According to HSE06, Ti7Mo (P4/mmm) has a calculated bandgap of 0.00 eV.
At the r2SCAN+SOC level, L12 Ni3Sn shows a calculated bandgap of 0.00 eV. Measurements on Ni3Sn (P63/mmc) find a band gap of 0 eV (metallic, no gap).
At the r²SCAN level, Fe2 Ni3 Pd1 (P4/mmm) shows a calculated bandgap of 0.00 eV.
According to PBEsol, Ca4 S1 Se7 Si2 (Pm) has a calculated bandgap of 2.32 eV.
According to vdW-DF3-opt2, La1 P2 Pd2 Sr1 (P-3m1) has a calculated bandgap of 0.00 eV.
According to r2SCAN50, Ba1 Lu2 O4 (Fd-3m) has a calculated bandgap of 7.62 eV.
According to MS0, hexagonal vanadium disilicide ((11-20) biaxial strain, ε = +1%) has a calculated bandgap of 0.00 eV. When unstrained VSi2 (P6222) is measured, the band gap is 0 eV (a metal, no gap).
At the DD-r2SCANH level, beta-platinum dioxide (Pnnm) (uniaxial strain ε = -1.5% along [001]) shows a calculated bandgap of 1.20 eV. As measured, PtO2 (P-3m1) has a band gap of 1.8 eV (nanostructure, quoted from Jin et al.).
At the HSEsol level, Ag1 Al1 Ba1 (P4/nmm) (constrained to the BaAgSn lattice) shows a calculated bandgap of 0.00 eV.
According to HSE06, Cs3NaMoWO8 (P3m1) has a calculated bandgap of 6.36 eV.
According to HSE12, Ge1 O2 Sn1 (P4mm) ((001) biaxial strain, ε = -4.5%) has a calculated bandgap of 0.99 eV.
According to evGW0@r2SCAN, B2 Ba2 Cd1 O6 (C2/m) (uniaxial strain ε = +3% along [010]) has a calculated bandgap of 5.63 eV.
According to HSE06, In1 Sc1 Se3 Zn1 (Cmcm) ((010) biaxial strain, ε = -1%) has a calculated bandgap of 1.82 eV.
According to HSE06, Cd1 Na2 O4 Ti1 (I-4) has a calculated bandgap of 4.38 eV.
According to B3PW91, Cl6 Cs1 In1 Tl2 (R3) (constrained to the CsK2InCl6 lattice) has a calculated bandgap of 4.86 eV.
According to WC+SOC, C3 Ge1 Si4 (P-43m) (P = 3 GPa) has a calculated bandgap of 0.00 eV.
At the HSE06 level, Al1 In2 Mg1 Sr2 (P1) shows a calculated bandgap of 0.00 eV.
According to HISS, Nb1 V1 W1 (P-3m1) (shear strain of +1.8% between the [0001] and [1-100] directions) (remark: doubtful: it relaxed to a cell whose proportions differ from the given one's by over 8%) has a calculated bandgap of 0.00 eV.
According to rev-vdW-DF2, Cu2ZnGeS2Se2 (Fmm2) (on the lattice of Cu2ZnSiS2Se2) has a calculated bandgap of 0.18 eV. In the lab, Cu2ZnGeS2Se2 (alloy, I-4) shows a band gap of 1.69 eV (film, external quantum efficiency edge).
At the HSE06 level, C2 Mo1 Nb1 V2 (P4mm) shows a calculated bandgap of 0.00 eV.
According to HSEsol, hafnium disulfide (HfS2) (R-3m) has a calculated bandgap of 1.67 eV. Experimentally, HfS2 (P-3m1) has a band gap of 1.9 eV.
According to HSE06, strontium pyrophosphate (Sr2P2O7) (C2/m) (shear strain of +2.25% between the [001] and [010] directions) has a calculated bandgap of 6.74 eV.
According to HISS+SOC, La2 Mg1 (C2/c) has a calculated bandgap of 0.00 eV.
According to HSE06, La1 Mn1 Si2 (Cmcm) has a calculated bandgap of 0.00 eV.
At the OFR2 level, C1 Se2 Ta1 V1 (P3m1) (+1.5% biaxial strain in (11-20), no Poisson relaxation) shows a calculated bandgap of 0.00 eV.
At the HSE03 level, InPd (P63/mmc) (on the lattice of InCu) shows a calculated bandgap of 0.00 eV. In the lab, unstrained InPd (B2, Pm-3m) shows a band gap of 0 eV (a metal, no gap).
At the PBEsol level, Al1 As2 In5 Sb4 (P3m1) ((0001) biaxial strain, ε = +1%) shows a calculated bandgap of 0.00 eV.
At the r²SCAN level, As2 In4 P1 Sb1 (P-42m) shows a calculated bandgap of 0.00 eV.
At the DD-r2SCANH+SOC level, Mg4Al3GaAs4O4 (P1) shows a calculated bandgap of 2.49 eV.
At the TASK level, Al1 B1 P2 (P-4m2) (P = 12 GPa) shows a calculated bandgap of 0.83 eV.
According to HSE06, Ga4As3P (P-43m) has a calculated bandgap of 1.70 eV. Experiment gives Ga4As3P (alloy, F-43m) a band gap of 1.72 eV (film, photoluminescence).
According to DD-PBE0, Ca2 Ge1 Se4 Sn1 (P2/m) ((001) biaxial strain, ε = -0.75%) has a calculated bandgap of 1.48 eV.